DFT results

ScGaZnO4 in R3m; GGA-PBE; V/N 11.7 Å³/atom
CoCuIn2 in P-6m2, at 3 GPa; GGA-PBEsol; V/N 15.8 Å³/atom
ordered Cd0.5Zn0.5Te in P6_3mc; GGA-PBE; V/N 32.8 Å³/atom
CoNi3Ge2O8 in Pmc21; PBE+U; V/N 11.1 Å³/atom
Mg3Al2O6 in R3m; SevenNet-l3i5 (machine-learned potential); V/N 10.8 Å³/atom
ordered Al0.5Ga0.5N in P3m1; PET-MAD-S 1.6 (machine-learned potential); V/N 10.9 Å³/atom
Ga4TeSe2S in P3m1; DFT-LDA; V/N 24.3 Å³/atom
Cs in Im-3m; vdW-DF; V/N 85.6 Å³/atom; vs experimental value: volume = 110.45 Å³/atom (5 K, diffraction)
GaP in R-3m, -1.5% (0001) biaxial strain; r²SCAN; V/N 20.1 Å³/atom; vs experimental value: unstrained GaP (F-43m): volume = 20.24 Å³/atom (diffraction)
BaSrTi2O6 in R3m, +0.75% biaxial strain in the (0001) plane; PET-OMAD-S (machine-learned potential); V/N 12.4 Å³/atom
MoP2 in Cmc2_1; PET-MAD-S 1.6 (machine-learned potential); V/N 14.8 Å³/atom
WP in P-6m2; GGA-PBEsol; V/N 14.3 Å³/atom; vs experimental value: WP (Pnma): volume = 14.39 Å³/atom (diffraction)